First-principles data

NaF5 (space group I41/amd, No. 141) / DFT (r2SCAN) / mean atomic volume: 13 Å³ per atom
TiTaNbCo (space group F-43m) / hybrid DFT (HSE06) (remark: doubtful: a missing or small moment may come from starting with too little spin, or none) / formation energy from the elements: 0.1 eV per atom
ordered InTe0.5Se0.5 (space group Fmmm, No. 69) / DFT (r2SCAN) / a: 7.049 Å / unit-cell edge length b: 11.88 Å / lattice parameter c: 11.89 Å / volumetric mass density: 5.819 g cm⁻³ / mean NN distance: 2.901 Å / d_min(Se–first shell): 2.630 Å
TiHfCN (space group R3m), on the lattice of VHfCN / DFT-PBEsol / mean NN distance: 2.147 Å / mean bond length between the Ti site and its 6 nearest neighbours: 2.133 Å
Cu4AuRh (space group Pmmm, No. 47) / optPBE-vdW / mean density of states in a window of roughly ±0.2 eV centred on EF: 0.707 states/eV per atom
NbTa5C2As2 (space group Amm2, No. 38) / PET-OMat-S (machine-learned potential) / shear modulus (VRH average): 77.79 GPa / polycrystalline Young's modulus (Hill): 207.3 GPa / VRH Poisson's ratio: 0.332 / polycrystalline P-wave velocity: 4.873 km/s / isotropic aggregate VS: 2.443 km/s / θD from elastic constants: 331.3 K
Y4STe5 (space group C2/m) / DFT-PBEsol / mean atomic volume: 31 Å³ per atom
AlRbS2 (space group C2/c, No. 15) / r²SCAN+D3(BJ) / absorption edge at α = 10 μm⁻¹: 4.986 eV / reflectivity R(λ = 589 nm): 10.47 % / real refractive index (589 nm): 1.957 / extinction coefficient κ (λ = 589 nm): 0.000 / real refractive index (193 nm): 2.669 / extinction coefficient κ (λ = 193 nm): 1.042
Cr2BaO5 (space group Pmmn, No. 59), uniaxial [001] strain of +4.5% / hybrid DFT (HSE06) (remark: doubtful: the result may have an error that comes from the set-up or the analysis) / maximum local spin moment: 1.642 μB
Ir3Fe (space group Pm-3m, No. 221), uniaxial [001] strain of +1.6% / BEEF-vdW / magnetization M: 0.0 μB per atom
TiZr2Hf2Se10 (space group R3m, No. 160) / DFT (r2SCAN) / formation energy from the elements: -1.1 eV per atom
NbS2 (space group P42/mnm, No. 136) / AM05 / mean density of states in a window of roughly ±0.2 eV centred on EF: 0.506 states/eV per atom
Au2Ti (space group P6/mmm, No. 191) / DFT (r2SCAN) / elastic constant C13: 72.02 GPa / elastic constant C33: 317.3 GPa / elastic constant C44: 21.73 GPa / VRH Poisson's ratio: 0.389 / polycrystalline P-wave velocity: 3.886 km/s / isotropic aggregate VS: 1.659 km/s
PdCoTi6 (space group Pm-3, No. 200) / DFT (LDA) / mean density of states in a window of roughly ±0.2 eV centred on EF: 1.395 states/eV per atom
ZnCN2 (space group I-42d) / DFT-PBEsol / computed minimum vertical band gap: 3.856 eV
NaCl-type LaS / PET-OMat-S (machine-learned potential) / mean atomic volume: 25 Å³ per atom; vs measured: volume = 25.08 Å³/atom (diffraction)